Simulation summary

Experiment gives BaTiO3 (Pm-3m) a band gap of 3.41 eV (thermal gap from high-temperature equilibrium conductivity (above 600 C), conductivity minimum vs PO2). cubic BaTiO3 in Pm-3m was studied in SCAN, where its calculated bandgap equals 2.1 eV.
Within mBJ, GeSi3 in Fmm2 (-1.5% uniaxial strain along [001]) is found to have a calculated bandgap of 0.7 eV.
orthorhombic GeO8Zr3 in Amm2 was studied in HSE06@PBE, where its calculated bandgap equals 4.2 eV.
In experiments on unstrained CuGaSSe (I-42d), the optical gap is 1.92 eV (absorption). Within GGA-PBE, orthorhombic CuGaSSe in Pmm2 (under biaxial strain of +1% in the (001) plane) is found to have a calculated bandgap of 0.0 eV.
Within HSE06@PBE, rhombohedral Ag3AsSe3 in R3c (under biaxial strain of -2% in the (0001) plane) is found to have a calculated bandgap of 1.4 eV.
Within B3LYP, Ga3PAsSb in Imm2 is found to have a calculated bandgap of 1.1 eV.
monoclinic ordered GeS0.25Se0.25Te0.5 in C2/m (external pressure of 3 GPa) was studied in PBEsol0 (remark: doubtful: the run may have ended in a false, metastable or unconverged electronic or spin state), where its calculated bandgap equals 0.2 eV.
Experiment gives InS (Pnnm) a band gap of 1.9 eV (single crystal, 300 K, optical measurements). Within GGA-PBEsol, tetragonal indium monosulfide in I4/mcm is found to have a calculated bandgap of 0.0 eV.
Experimentally, CaF2 (Fm-3m) at ambient pressure has a band gap of 12.5 eV. tetragonal calcium fluoride in P4_2/mnm (external pressure of 2.5 GPa) was studied in GGA-PBEsol, where its calculated bandgap equals 7.0 eV.
Within DFT-LDA, CaCu5-type Co5La (under biaxial strain of +2% in the (0001) plane, other dimensions fixed) is found to have a calculated bandgap of 0.0 eV.
Within PBE0, trigonal Ge2S5SbSc in P3m1 is found to have a calculated bandgap of 1.7 eV.
Within HSE06@PBE, rhombohedral HfO4Sn in R-3m (external pressure of 15 GPa) is found to have a calculated bandgap of 4.5 eV.
Within GGA-PBE, HfMoN2 in P-3m1 (-3% biaxial strain in the (0001) plane) is found to have a calculated bandgap of 0.0 eV.
In experiments on H2NiO2 (P-3m1), the optical gap is 3.7 eV (approximate, p-type, discharged electrode material, optical absorption). brucite-type H2NiO2 was studied in vdW-DF-C09, where its calculated bandgap equals 0.8 eV.
Measurements on Ba2BiO6Ta (R-3) find a band gap of 3.2 eV (film, 40 nm, optical absorption). rhombohedral Ba2BiO6Ta was studied in GGA-PBE, where its calculated bandgap equals 2.6 eV.
Within HSE06 hybrid DFT, AlBP2 in P-62m is found to have a calculated bandgap of 0.0 eV.
In experiments on C (Fd-3m), the band gap is 5.3 eV (diamond, 0 K). C in Fd-3m was studied in GW (G₀W₀@PBE), where its calculated bandgap equals 5.4 eV.
rhombohedral ordered Cd0.75Zn0.25S0.375Se0.625 in R3m was studied in GGA-PBE, where its calculated bandgap equals 0.0 eV.
Within r2SCAN meta-GGA, trigonal AlInN3Y in P3m1 (under biaxial strain of -3% in the (0001) plane, other dimensions fixed) is found to have a calculated bandgap of 1.8 eV.
monoclinic aluminum niobate in P2/c was studied in GW (G₀W₀@PBE), where its calculated bandgap equals 4.9 eV.
Within HSE06@PBE, orthorhombic ordered W0.25Mo0.75Se2 in Pmm2 is found to have a calculated bandgap of 1.3 eV.
A sheet of GST124 was studied in HSE06@PBE, where its calculated bandgap equals 0.7 eV.
Within HSE06@PBE, Ga3AlP2As2 in Amm2 (-2.4% uniaxial strain along [010]) is found to have a calculated bandgap of 1.7 eV.
A sheet of S4Se2Sn3 was studied in WC, where its calculated bandgap equals 0.9 eV.
Within PBE0@PBE, trigonal Cd3Se2Te in P3m1 is found to have a calculated bandgap of 1.6 eV.
Within r2SCAN+SOC, VW4Ge3Si7 in Cm is found to have a calculated bandgap of 0.0 eV.
HfNb5C3Ge3 in P3m1 was studied in GGA-PBEsol, where its calculated bandgap equals 0.0 eV.
Within r2SCAN meta-GGA, orthorhombic lithium orthoantimonate in Pmn2_1 is found to have a calculated bandgap of 3.3 eV.
antiperovskite CNi3Zn (under biaxial strain of +2% in the (001) plane) was studied in DFT-LDA, where its calculated bandgap equals 0.0 eV.
Within HSE06@PBE, monoclinic ordered Sb2Se0.5Te2.5 in Cm (remark: doubtful: the step to a band edge, which was taken from another method's bands, may not hold here) is found to have a calculated bandgap of 0.4 eV.
trigonal Au3CsSe2 in P-3m1 (under biaxial strain of -2.25% in the (10-10) plane) was studied in WC (remark: doubtful: the k-points may have missed a band edge, or a crossing of bands), where its calculated bandgap equals 1.3 eV.
trigonal ordered Hg0.5Zn0.5S in P3m1 was studied in GW (G₀W₀@PBE), where its calculated bandgap equals 1.1 eV.